{"compound": "Pb2CGe", "space_group": "R3m", "system": "(11-20) surface, 4.9 Å film", "method": "r²SCAN+SOC", "remark": "doubtful", "DOS within ~0.2 eV of EF [states/eV per atom]": 0.393}
{"compound": "rock-salt NSc", "space_group": "Fm-3m, No. 225", "method": "PW91", "DOS within ~0.4 eV of EF [states/eV per atom]": 0.033}
{"compound": "TaSe2", "system": "sheet", "method": "DFT (PBEsol)", "remark": "doubtful", "DOS within ~0.4 eV of EF [states/eV per atom]": 0.645}
{"compound": "B27 SiTi(100) surface", "system": "6.5 Å film", "method": "DFT-LDA", "remark": "doubtful", "DOS within ~0.2 eV of EF [states/eV per atom]": 0.552}
{"compound": "O3-NaO2Ti", "method": "DFT (PBE)", "lattice parameter a [Å]": 2.995, "c-axis length [Å]": 16.67, "crystal density [g/cc]": 3.955, "avg. NN distance rNN [Å]": 2.153, "minimum distance between any two atoms [Å]": 2.080, "expt.": "a = 3.037, c = 16.26 Å (powder XRD)"}
{"compound": "AlNi(001) surface", "space_group": "P2_13, No. 198", "system": "4.6 Å film", "method": "EAM (force field)", "surface formation energy [J m-2]": 1.83}
{"compound": "MnP-type CrP", "space_group": "Pnma, No. 62", "method": "DFT (PBE)", "atomic volume [Å³ per atom]": 12.1, "expt.": "volume 12.47 Å³/atom (diffraction)"}
{"compound": "IrTaTe4", "space_group": "Pmn2_1, No. 31", "system": "two-dimensional crystal, 2 layers", "method": "PET-OMat-S+D3(BJ) (machine-learned potential)", "cleaving energy [J m-2]": 0.60}
{"compound": "GeSiTi", "space_group": "C2/c, No. 15", "method": "DFT (PBEsol)", "enthalpy of formation [eV/atom]": -0.58}
{"compound": "IrPtSi2(001) surface", "space_group": "P2_1/m, No. 11", "system": "6.1 Å film", "method": "DFT (PBE)", "E_vac − EF [eV]": 4.43}
{"compound": "L12 Ni3Pd(111) surface", "space_group": "Pm-3m, No. 221", "system": "6.3 Å film", "method": "WC", "remark": "doubtful: it includes the strain energy of another functional's geometry", "surface formation energy [J m-2]": 2.24}
{"compound": "CuAu-type BiNa(101) surface", "system": "11.3 Å film", "method": "LDA+SOC", "E_vac − EF [eV]": 3.78}